## Ag3NbS2Se2 [Cmm2]
PBEsol results
volume: 27.0 Å³ per atom

## C2H8ClN5O [P-1]
HSE06+D3 results
volume: 9.5 Å³ per atom
lab value: volume = 9.67 Å³/atom (120 K, diffraction)

## Nb3Pt8W [Immm]
HSE06 results
volume: 15.9 Å³ per atom

## GePt4S5 [R-3m]
HSE06 results
volume: 16.0 Å³ per atom

## CH7P7O4 [Pc], +2% (100) biaxial strain
HSE06+D3 results
volume: 15.3 Å³ per atom

## Ag3AsK3Sb [R3m]
SOGGA11 results
volume: 34.3 Å³ per atom

## PtZn7Ag [Fmm2]
WC results
volume: 14.0 Å³ per atom

## MgSSc3 [Cmmm]
BEEF-vdW results
volume: 23.0 Å³ per atom

## CaGaIr2Y [Imm2]
HSE06 results
volume: 20.2 Å³ per atom

## BaCa3Se4 [Imma]
HSE06 results
volume: 29.1 Å³ per atom

## Hf2Ru6Sc3Ta [Cmmm]
SevenNet-l3i5 (machine-learned potential) results
volume: 16.5 Å³ per atom

## Cd2PbTe3 [C2/c]
PET-OMAD-S (machine-learned potential) results
volume: 28.9 Å³ per atom